Computed values

scandium gallium aluminum nitride ScGaAlN₃ in No. 156, nitrogen-site sulfur (site 1 of 6), 5.56% S | PBE0 | computed largest gap near EF: 3.458 eV | computed gap between the highest occupied and lowest unoccupied levels: 0.000 eV
Ru2TeSe3 in P21 | PBE0 | computed band gap Eg: 1.62 eV
tin fluoride SnF₂ in No. 225 | PET-MAD-S 1.6 (machine-learned potential) | cell volume per atom: 16.3 Å³/atom; vs measured: SnF2 (P212121): volume = 18.11 Å³/atom (diffraction)
Nb2W3C2N3 in P3m1, Hf substituting for Nb (next to 6 C), 25% Hf | MS2 | DOS near EF (about ±0.4 eV): 0.271 states/eV per atom
fcc Al | DFT-LDA | lattice constant a: 3.983 Å | ρ_calc: 2.836 g/cm^3 | average nearest-neighbor distance: 2.817 Å | shortest interatomic distance d_min: 2.817 Å; vs measured: a = 4.04 Å (fcc, 298 K), density = 2.7 g/cm³ (cubic, 293 K)
Ga2TeSe, sheet | PBE+D3(BJ) (remark: doubtful) | electron affinity: 3.59 eV
SnGeSiN₄(100) surface in No. 11, 14.2 Å film | HSE06+D3(BJ) (remark: doubtful: the gap is so narrow that the bands may be crossed or inverted) | computed band gap Eg: 0.05 eV
ordered Mg₀.₅Zn₀.₅O in No. 166, neutral antisite zinc on the magnesium sublattice, 28-atom cell, from the pure elements | GGA-PBEsol | defect formation enthalpy ΔHf: 2.89 eV